GGA-PBEsol run on L10 PdFe [No. 123], AFM, alternating (100) planes finished: N(E) within ~0.4 eV of EF = 1.086 states/eV per atom, largest single-site spin moment (m_max) = 2.880 μB, total energy with respect to the ferromagnetically initialised solution = 95.89 meV per Fe atom [experiment: PdFe (P4/mmm): ordered moment = 3.01 μB (for Fe, extrapolated from room temperature to 0 K, by neutron diffraction)]
r2SCAN+rVV10 run on WNbAlN3 [P-62m] finished: N(E) within ~0.4 eV of EF = 0.264 states/eV per atom
r²SCAN run on Ag3CuIn4 [Pmm2], -0.75% biaxial strain in the (001) plane finished: a = 3.118 Å, unit-cell parameter b = 8.707 Å, c-axis length = 5.982 Å, theoretical density = 8.654 g/cm3, mean distance to the closest neighbouring atom = 2.809 Å, shortest bond length from In to its first coordination sphere = 2.748 Å
r²SCAN run on Sc2CO [No. 166], +1.6% biaxial strain in (0001), no Poisson relaxation finished: mean distance to the closest neighbouring atom = 2.301 Å, shortest bond length from O to its first coordination sphere = 2.353 Å, maximum distance from O to its first-shell neighbors = 2.353 Å
DFT-LDA run on rock-salt InN [No. 225], -2.25% biaxial strain in (001), no Poisson relaxation finished: computed lowest direct band-gap energy E_dir = 1.530 eV [experiment: unstrained InN (wurtzite, P63mc): band gap = 0.7 eV (298 K, approximate)]
rev-vdW-DF2 run on GaB5N6 [No. 189], -2.4% biaxial strain parallel to (11-20) (remark: doubtful) finished: electron effective mass m* = 0.71 m₀
Tersoff (force field) run on α-GaN, uniaxial strain ∥ [11-20]: +1.5% finished: frequency of the lowest Γ-point optical mode (negative values denote imaginary frequencies) = 152.1 cm-1
GGA-PBEsol run on ordered Hf0.5Zr0.5SSe, isolated sheet, -1.5% equibiaxial in-plane strain finished: CBM depth below vacuum = 5.31 eV
PBE+D4 run on LaBi [No. 225] finished: mean atomic volume = 35.9 Å3/atom
LAK run on ordered PbHf0.5Ti0.5O3 [No. 25] (remark: doubtful) finished: electron effective mass m* = 1.31 m₀
GGA-PBEsol run on KH2PO3S [No. 8], +1% biaxial strain parallel to (100) finished: mean atomic volume = 14.3 Å3/atom [experiment: unstrained KH2PO3S (Cm): volume = 14.40 Å³/atom (293 K, diffraction)]
GGA-PBE run on rock-salt TiN finished: c44 = 163.9 GPa, isotropic Poisson ratio (VRH) = 0.226, polycrystalline longitudinal sound velocity = 9.886 km/s, transverse wave speed cT in a polycrystalline solid = 5.883 km/s, ΘD (elastic) = 912.0 K [experiment: C44 = 163 GPa (cubic), Poisson's ratio = 0.25, longitudinal speed of sound = 9.4 km/s (Brillouin scattering), transverse speed of sound = 5.72 km/s (Brillouin scattering), Debye temperature = 636 K (B1, calorimetric, computed per mole of metal atoms only, low-temperature specific heat)]
PBE0@PBE run on SiC [P3m1], +1.5% biaxial strain in the (0001) plane finished: computed lowest direct band-gap energy E_dir = 4.537 eV [experiment: unstrained SiC (cubic, F-43m): smallest direct gap = 6.0 eV (300 K)]
r²SCAN run on PbSn4Te5 [No. 139] finished: formation energy from the elements = -0.31 eV atom⁻¹
GGA-PBE run on HfSi [No. 62], using the IrSi cell parameters finished: computed energy gap = 0.00 eV
GGA-PBE run on GeSiO4 [F-43m], on the lattice of SnSiO4 finished: electron effective mass m* = 0.35 m₀